Simulation summary

* trigonal Cs4Au6S5 (P31m), -1.5% axial strain in the [11-20] direction: DFT (PBEsol) lattice parameter along the a axis 10.22 Å, c-axis lattice parameter 5.357 Å, mass per unit volume 6.489 g/cc, nearest-neighbor distance averaged over all atoms 2.618 Å, distance from cesium to the closest atom in its first coordination shell 3.471 Å, maximum first-shell bond length around cesium 4.437 Å [expt.: unstrained Cs4Au6S5 (P31m): a = 10.243, c = 5.29 Å (diffraction)]